DFT (PBEsol) predicts that the Fe-Ir-Ni compound FeIr2Ni (space group P-6m2, No. 187) has a mean carrier speed at the Fermi energy of 3.147 10⁵ m/s, a spin polarization around the Fermi energy of 37.61 % and a maximum local spin moment of 1.931 μB. DFT (PBEsol) gives the Ca-Sn compound CaSn (space group Cmcm, No. 63) (remark: doubtful) a mean carrier speed at the Fermi energy of 3.869 10⁵ m/s. PBE+rVV10L predicts that alpha-manganese telluride ((0001) biaxial strain, ε∥ = -3%, ε⊥ = 0) has a mean carrier speed at the Fermi energy of 3.379 10⁵ m/s and a maximum local spin moment of 3.799 μB. When unstrained MnTe (P63/mmc) is measured, the ordered moment is 4.35 μB (single crystal, for Mn, single-crystal neutron diffraction at 90 K). DFT (PBE) predicts that P3Sb (space group Pm) (remark: doubtful) has a mean carrier speed at the Fermi energy of 4.726 10⁵ m/s. DFT (PBEsol) predicts that RuNiCuAl (space group P4mm) (remark: doubtful) has a mean carrier speed at the Fermi energy of 2.843 10⁵ m/s. DFT-LDA gives NaIn3 (space group Pm-3m) (remark: doubtful) a mean carrier speed at the Fermi energy of 10.22 10⁵ m/s. DFT (PBE) predicts that Hf2GaAl (space group Cmmm) (+2% biaxial strain in the (010) plane) (remark: doubtful) has a mean carrier speed at the Fermi energy of 4.281 10⁵ m/s. r2SCAN meta-GGA gives Cu3Au-type Au3Fe (remark: not the ground state; doubtful) a mean carrier speed at the Fermi energy of 2.586 10⁵ m/s. PW91 predicts that L12 AuCu3 (space group Pm-3m) (remark: doubtful) has a mean carrier speed at the Fermi energy of 8.691 10⁵ m/s. LAK predicts that HfN (space group P63/mmc) (at 5 GPa) (remark: doubtful) has a mean carrier speed at the Fermi energy of 5.245 10⁵ m/s. r2SCAN meta-GGA gives WGe (tungsten germanide) (space group Pmma, No. 51) (remark: doubtful) a mean carrier speed at the Fermi energy of 4.212 10⁵ m/s. PBE+D3(BJ) predicts that the Lu-Tl compound LuTl3 (space group Pm-3m, No. 221) has a mean carrier speed at the Fermi energy of 6.875 10⁵ m/s. DFT (PBE) gives the Ni-Ag compound NiAg (space group P4/mmm, No. 123) (same cell size and shape as NiCu) a mean carrier speed at the Fermi energy of 3.525 10⁵ m/s and a maximum local spin moment of 0.039 μB. AM05 predicts that the Ag-Al compound AgAl3 (space group Cmmm, No. 65) (remark: doubtful) has a mean carrier speed at the Fermi energy of 10.51 10⁵ m/s. DFT-LDA predicts that BaBi2 (space group P6/mmm) (on the lattice of BaSb2) (remark: doubtful) has a mean carrier speed at the Fermi energy of 5.481 10⁵ m/s. vdW-DF-C09 gives HfZrN2 (hafnium zirconium nitride) (space group P-6m2, No. 187) (ε_[0001] = +3.6%, uniaxial) (remark: doubtful) a mean carrier speed at the Fermi energy of 5.641 10⁵ m/s.